LAK predicts that a Li$_{3}$Sb(11$\bar{2}$0) slab (P6$_{3}$/mmc) (slab thickness = 11.4 Å) has an IP of 4.3 eV. Measurements on Li3Sb (α, Na3As type, P63/mmc) find an ionisation energy of 3.9 eV (photoemissive threshold).

rev-vdW-DF2 gives a 2D slab of BN (Fmm2) (2 monolayers) an IP of 5.9 eV.

HSEsol gives an Al$_{2}$AsSb(11$\bar{2}$0) slab (P3m1) (slab thickness = 4.2 Å) an IP of 5.9 eV.

PBEsol gives an AgGaAsBr(010) slab (Cc) (slab thickness = 4.2 Å) an IP of 5.7 eV.

PBE predicts that a wurtzite BeSe(11$\bar{2}$0) slab (P6$_{3}$mc) (slab thickness = 3.7 Å) has an IP of 6.5 eV.

PBE gives an InGaNAs(11$\bar{2}$0) slab (P3m1) (slab thickness = 7.4 Å) an IP of 4.7 eV.

rev-vdW-DF2 gives a sheet of HfSn2S5Se (Cm) (1 layer) an IP of 6.4 eV.

r2SCAN+D4 gives a 2D slab of Ga$_{2}$TeSe (R3m) (2 monolayers) (remark: doubtful) an IP of 5.0 eV.

LDA gives a sheet of 2H-PbI2 (P-3m1) (3 layers) an IP of 6.5 eV.

PBE gives the (110) surface of MgHf2N3I (P4/mmm) (6.7 Å film) an IP of 4.9 eV.

PBEsol gives a zinc-blende CdS(110) slab (slab thickness = 12.4 Å) an IP of 6.0 eV. Experimentally, CdS (phase not stated) has an ionisation energy of 6.7 eV (single crystal, (110) face, 1x1 surface).

HSE06@PBE gives a PbGeSSe(010) slab (Pmn2$_{1}$) (slab thickness = 11.5 Å) an IP of 3.7 eV.

HSEsol predicts that a 2D slab of Sn$_{3}$GeSe$_{8}$ (P$\bar{3}$m1) (1L nanosheet) has an IP of 6.4 eV.

PBEsol gives a GaAl$_{2}$Sb$_{3}$(100) slab (Imm2) (slab thickness = 8.7 Å) an IP of 4.8 eV.

RPBE+D3 gives a zinc-blende AlP(110) slab (slab thickness = 3.9 Å) an IP of 6.0 eV.

PBEsol predicts that a beta-Si$_{3}$N$_{4}$(0001) slab (slab thickness = 4.4 Å) has an IP of 5.9 eV.

r2SCAN predicts that a cubic InN(110) slab (slab thickness = 16.1 Å) has an IP of 5.3 eV.

PBE+D3 predicts that a CdZnTe$_{2}$(11$\bar{2}$0) slab (P3m1) (slab thickness = 6.7 Å) has an IP of 5.4 eV.

PBEsol predicts that a 2D slab of Janus PtSSe (P3m1) (2 monolayers) (remark: doubtful) has an IP of 4.7 eV.

PBEsol gives an Al$_{6}$SbAs$_{5}$(10$\bar{1}$0) slab (P31m) (slab thickness = 12.2 Å) an IP of 5.3 eV.

r2SCAN gives a K$_{3}$P(0001) slab (P6$_{3}$/mmc) (slab thickness = 20.3 Å) an IP of 2.1 eV.

LDA predicts that a rutile TiO$_{2}$(110) slab (slab thickness = 12.9 Å) has an IP of 7.7 eV. Experiment gives it an ionisation energy of 8.2 eV ((110) face).

r2SCAN gives a sheet of Sc4SeS5 (remark: doubtful) an IP of 6.8 eV.

PBEsol gives a ScAlN$_{2}$(11$\bar{2}$0) slab (R$\bar{3}$m) (slab thickness = 6.1 Å) an IP of 3.9 eV.